DFT results

SrPbHf2O6 in P4/mmm, tetragonal was studied in DFT (PBEsol), where its atomic volume equals 13.8 Å³ per atom.

La2FeAlO6 in P4/mmm, tetragonal was studied in DFT-LDA, where its atomic volume equals 10.5 Å³ per atom.

In experiments on ZrSiO4 (I41/amd), the volume is 10.86 Å³/atom (diffraction). ZrSiO4 in F-43m was studied in MACE-MPA-0 (machine-learned potential), where its atomic volume equals 24.1 Å³ per atom.

Within r2SCAN meta-GGA, La2Mn2O3Se2 in I4/mmm, tetragonal is found to have an atomic volume of 18.0 Å³ per atom.

Ga3AlN4 in P3m1, trigonal was studied in RPBE, where its atomic volume equals 11.8 Å³ per atom.

Mg2SSe in P3m1, trigonal was studied in TPSS, where its atomic volume equals 24.8 Å³ per atom.

In experiments on unstrained CsSnI3 (Pnma), the volume is 43.59 Å³/atom (300 K, diffraction). α-CsSnI3 (+2.4% axial strain in the [111] direction) was studied in WC, where its atomic volume equals 47.2 Å³ per atom.

Within r2SCAN meta-GGA, RhAl2 in Fm-3m, cubic is found to have an atomic volume of 16.5 Å³ per atom.

Mg2SnSe2Te in P3m1, trigonal (at p = 1.5 GPa) was studied in WC, where its atomic volume equals 24.2 Å³ per atom.

Ca4HfN4 in P-1 (+1% biaxial strain in the (100) plane) was studied in DFT (PBEsol), where its atomic volume equals 16.7 Å³ per atom.

In the lab, unstrained BaTiO3 (Amm2) shows a volume of 12.85 Å³/atom (diffraction). Within rigid-ion Morse (force field), BaTiO3 in Amm2, orthorhombic (-3% equibiaxial strain in (010)) (remark: doubtful) is found to have an atomic volume of 12.3 Å³ per atom.

Sr2TiSnO6 in Fm-3m, cubic (at p = 3 GPa) was studied in MACE-MPA-0 (machine-learned potential), where its atomic volume equals 12.8 Å³ per atom.